Computed values

According to PBEsol, Sr3STe2 in C2/m has a volume per atom of 32.6 A^3/atom.
According to PBEsol, GaN in P42/mnm has a bulk modulus B of 176 GPa. In the lab, GaN (wurtzite, P63mc) shows a bulk modulus of 187 GPa (bulk material, high-pressure X-ray diffraction).
According to PBEsol, Ag5In in P2/m (remark: doubtful) has a N(E) within ~0.4 eV of E_F of 0.301 states/eV per atom.
According to PET-OMat-S+D3(BJ) (machine-learned potential), Cd2Sn2NAs3 in C2 has a G_H of 24.26 GPa, a Young's modulus E in the Hill approximation of 64.27 GPa, a polycrystalline Poisson's ratio ν (Hill average) of 0.325, a longitudinal sound velocity v_l (polycrystalline) of 3.962 km s⁻¹, a transverse sound velocity v_t of the polycrystalline aggregate of 2.019 km s⁻¹ and a Θ_D (elastic) of 232.1 K.
At the r2SCAN level, SrLaGa4 in I-4m2 shows a volume per atom of 24.4 A^3/atom.
According to r2SCAN+D3(BJ), La4Se3SF4 in Fmm2 has a conduction-band effective mass of 0.41 m_0.
At the MACE-MPA-0 (machine-learned potential) level, HfSi2C3 in P3m1 shows a lowest zone-center optical phonon frequency (negative if imaginary) of -33.09 cm-1.
At the HSE06 level, MgHfPd2 in Fm-3m (+3% biaxial strain parallel to (111)) shows a volume per atom of 17.6 A^3/atom.
According to r2SCAN-L, alpha-Sc has a N(E) within ~0.4 eV of E_F of 1.773 states/eV per atom.
At the PBEsol+DMFT level, Sr2Ni2OSe2F2 in I4/mmm (at 12 GPa) shows a maximum long-time d-shell magnetic moment in the paramagnetic phase of 1.772 μB and a maximum instantaneous local moment of a d shell of 1.841 μB.
According to MACE-MPA-0 (machine-learned potential), Mg5TiGa2 in C222 has a G_H of 13.85 GPa, a Young's modulus E in the Hill approximation of 38.14 GPa, a polycrystalline Poisson's ratio ν (Hill average) of 0.377, a longitudinal sound velocity v_l (polycrystalline) of 4.630 km s⁻¹, a transverse sound velocity v_t of the polycrystalline aggregate of 2.057 km s⁻¹ and a Θ_D (elastic) of 256.4 K.
At the SG4 level, ordered Ga0.2Al0.8N in Imm2 (uniaxially strained by -0.5% along [100]) shows an E(ε) − E(0) of 0.290 meV per atom and a σ_uniaxial (tensile > 0) of -1.533 GPa.
At the PBEsol level, CdPb3S3Se in Pmmm shows a volume per atom of 24.9 A^3/atom.
According to N12, BaRhAs2 in R-3m has a ΔE_f of -0.74 eV/atom.
At the SevenNet-0 (machine-learned potential) level, Ti7InN2 in Fm-3m shows a volume per atom of 14.8 A^3/atom.
At the revTPSS level, Ag2HgGeS3Te in Cm (remark: doubtful: it includes the strain energy of another functional's geometry) shows a ΔE_f of -0.10 eV/atom.
At the PET-OMat-S (machine-learned potential) level, ilmenite-type ZnTiO3 in R-3 shows a mean phonon thermal conductivity κ_ph at a temperature of 300 K of 4.168 W/mK, a phonon thermal conductivity κ_ph in the plane normal to c at 300 K of 4.302 W/mK, a lattice thermal conductivity in the c direction at 300 K of 3.902 W/mK and a κ_l,avg (300 K, no isotope scattering) of 4.198 W/mK.
According to r2SCAN, LuAg2In in Fm-3m (keeping the ScAg2In lattice) has a calculated energy gap of 0.00 eV.
At the LDA level, InGaO3 II shows a volume per atom of 11.4 A^3/atom. In the lab, it shows a volume of 11.42 Å³/atom (diffraction).
According to HSE06, Ga3Al2As4Sb in R3m has a volume per atom of 24.1 A^3/atom.
At the r2SCAN level, rhombohedral KNbO3 shows a lowest zone-center optical phonon frequency (negative if imaginary) of 187.0 cm-1, a mean phonon thermal conductivity κ_ph at a temperature of 300 K of 9.562 W/mK, a phonon thermal conductivity κ_ph in the plane normal to c at 300 K of 9.715 W/mK, a lattice thermal conductivity in the c direction at 300 K of 9.257 W/mK and a κ_l,avg (300 K, no isotope scattering) of 9.623 W/mK. Experimentally, KNbO3 (orthorhombic, Amm2) has a thermal conductivity of 4 W/(m K).
According to SevenNet-0 (machine-learned potential), CaFeO4 in I4_1/a has a volume per atom of 12.4 A^3/atom.
According to LDA, SrMg2La in P4/mmm (remark: doubtful) has an average Fermi velocity of 2.776 10⁵ m/s.
According to TASK, SrCaAg2P2 in P-3m1 has a hole effective mass m_h* harmonically averaged over directions of 0.148 m_0.